GGA-PBEsol predicts that CoRuSi₂Zr in I4̄m2 has a volume of 14.3 A^3/atom.
Tersoff (force field) predicts that GaN (under an applied pressure of 6 GPa) has a volume of 11.1 A^3/atom. In experiments on GaN (P63mc) at ambient pressure, the volume is 11.52 Å³/atom (diffraction).
PET-OMAD-S (machine-learned potential) gives SiTi in Fm3̄m a volume of 15.9 A^3/atom.
GGA-PBE gives Ca₄S₃Te in Pm3̄m a volume of 25.8 A^3/atom.